First-principles data

According to optB88-vdW, an isolated sheet of SnSSe (remark: doubtful) has a valence band maximum below the vacuum level of 6.52 eV.
At the DFT (PBE) level, Hg5Sn (#155) shows an E_f of 0.05 eV/atom.
At the MACE-MPA-0 (machine-learned potential) level, InAsO4 (indium(III) arsenate) (#152) shows a frequency of the lowest Γ-point optical mode (negative values denote imaginary frequencies) of 30.15 cm-1.
According to DFT (PBE), TlGaSeTe (#69) has an average volume per atom of 30.1 Å³ per atom.
According to DFT-LDA, PdCrO2 (#12) has a smallest first-neighbour distance of chromium of 1.930 Å and a distance from Cr to its farthest first-shell neighbor of 1.931 Å.
According to PBE+D3(BJ), In3GaSe3S (#156) (remark: without LO-TO splitting) has a highest phonon wavenumber at q = 0 (without LO–TO splitting) of 275 cm-1.
At the DFT (PBE) level, BaSr2Ru3O9 (#65) ((100)-plane biaxial strain: -4.5%) shows an average volume per atom of 12.1 Å³ per atom.
Experiment gives CuO (C2/c) a shear modulus of 47 GPa (polycrystal, measured elastic data extrapolated to full density) and a Young's modulus of 125 GPa (polycrystal, measured elastic data extrapolated to full density). At the DFT (PBE) level, CuO (copper(II) oxide) (#216) shows a mean density of states in a window of roughly ±0.2 eV centred on EF of 1.210 states/eV per atom, an average vF of 2.717 10⁵ m/s, a G_VRH of 14.63 GPa, a Young's modulus (Voigt–Reuss–Hill average) of 42.36 GPa and a relative energy vs. the P42/mmc polymorph of 141.8 meV/atom.
According to PET-OMAD-S (machine-learned potential), CsTlP2S6 (#44) ((100)-plane biaxial strain: -2.4%) has an average volume per atom of 25.8 Å³ per atom.
At the PET-OMat-S (machine-learned potential) level, Sn2Si4CGe5 (#156) shows a C44 of 32.32 GPa.
At the DFT (PBE) level, 2H-SiGe ((10-10)-plane biaxial strain: +1.6%) shows an E_strained − E_unstrained of 6.093 meV/atom and a mean in-plane stress (negative in compression) of 2.687 GPa.
At the SevenNet-0 (machine-learned potential) level, WCo2 (#227) (remark: without LO-TO splitting) shows a highest phonon wavenumber at q = 0 (without LO–TO splitting) of 402 cm-1.
According to DFT-LDA, La2BiAlO6 (#123) (remark: doubtful) has an electronic density of states at the Fermi level N(EF) of 0.357 states/eV per atom.
According to rSCAN, MgY2O4 (#139) has a CBM effective mass of 0.52 m_e.
Experimentally, NiSi (Pnma) has a density of 5.97 g/cm³ (orthorhombic, calculated from X-ray lattice constants) and a = 5.182, b = 3.334, c = 5.619 Å (powder X-ray diffraction, on the paper's own axes). At the DFT (PBEsol) level, MnP-type NiSi (Pnma) shows a density ρ of 6.102 g/cm^3, a mean NN distance of 2.265 Å, a unit-cell parameter a of 5.116 Å, a b-axis length of 3.353 Å, a unit-cell parameter c of 5.506 Å and a shortest Ni–X distance (X any atom) of 2.265 Å.
At the SCAN level, CTiO4 (#65) shows a frequency of the lowest Γ-point optical mode (negative values denote imaginary frequencies) of -814.1 cm-1.
According to HSE06@PBE, delafossite silver aluminum oxide (#166) has a calculated smallest direct gap of 4.164 eV.
Experiment gives unstrained HfSiO4 (I41/amd) a volume of 10.73 Å³/atom (diffraction). According to r2SCAN+D3(BJ)-ATM, HfSiO4 (P-6m2) (-2% biaxial strain in the (10-10) plane) has an average volume per atom of 22.5 Å³ per atom.
At the r2SCAN meta-GGA level, SrAl2TiO6 (#123) shows a calculated smallest direct gap of 1.023 eV.
According to HSE06@PBE, Cd2HgS3 (Imm2) (-1.5% biaxial strain in the (001) plane) has a calculated smallest direct gap of 1.433 eV.
According to DFT (PBEsol), YZnGaO4 (#160) ((10-10)-plane biaxial strain: +0.8%) (remark: doubtful) has a hole effective mass (harmonic mean over directions) of 1.622 m_e.
According to DFT (PBEsol), GaAlPBi (#25) (fixed GaAlPSb cell) has a B0 of 71 GPa.
At the DFT (PBEsol) level, Sr2HfPbO6 (I4/m) (on the lattice of Sr2HfRuO6) shows a mean NN distance of 2.098 Å and an average Pb-site bond length (6 nearest neighbors) of 2.082 Å.
At the DFT (PBE) level, Ba3Ti2PbO9 (#65) shows an E_f of -2.62 eV/atom.